Calculated properties

vdW-DF-cx run on SrCaO2 in P4/mmm, #123 finished: volume = 15 Å³ per atom
AM05 run on Nb5Ni in P4/mmm, #123 finished: volume = 17 Å³ per atom; vs experiment: Nb5Ni (Fd-3m): volume 16.44 Å³/atom (diffraction)
r2SCAN+rVV10 run on TiMo3Se2Te6 in P3m1, +2% uniaxial strain along [1-100] finished: volume = 25 Å³ per atom
SCAN+rVV10 run on ScInN2 in Pmma, #51 finished: volume = 14 Å³ per atom
DFT-r2SCAN run on Ru2Ga3 in I4/mmm, #139, uniaxially strained by +1.5% along [100] finished: volume = 14 Å³ per atom
DFT-PBEsol run on Ti3Pd2Zn in P4mm, #99 finished: volume = 15 Å³ per atom
AM05 run on AlBAs2 in P-4m2, #115, +1% (001) biaxial strain finished: volume = 18 Å³ per atom
r2SCAN+rVV10 run on black phosphorus in Cmce, #64 finished: volume = 20 Å³ per atom; vs experiment: volume 19.03 Å³/atom (293 K, diffraction)
PET-MAD-S 1.6 (machine-learned potential) run on Hg2ZnSSe2 in P3m1 finished: volume = 26 Å³ per atom
B3LYP+SOC run on Ag2CdSiSe4 in I-42m, #121, uniaxially strained by -0.5% along [001] finished: volume = 27 Å³ per atom
PET-OMAD-S (machine-learned potential) run on HfNb3Ru2Zn2 in I4mm finished: volume = 16 Å³ per atom
GFN1-xTB (tight binding) run on MoWS4 in P-6m2, #187 (remark: doubtful: it relaxed to a cell whose proportions differ from the given one's by over 8%) finished: volume = 17 Å³ per atom
rev-vdW-DF2 run on Mg2Sc2Ag3Zn in P-4m2, #115 finished: volume = 18 Å³ per atom
r2SCAN+D3(BJ)-ATM run on Cu2In in Cmcm, #63, +1.5% (001) biaxial strain finished: volume = 15 Å³ per atom
DFT-r2SCAN run on Au6Bi3Te2Se in Cm, #8 finished: volume = 25 Å³ per atom
DFT-PBEsol run on Ti2MoAu in P4/mmm, #123 finished: volume = 16 Å³ per atom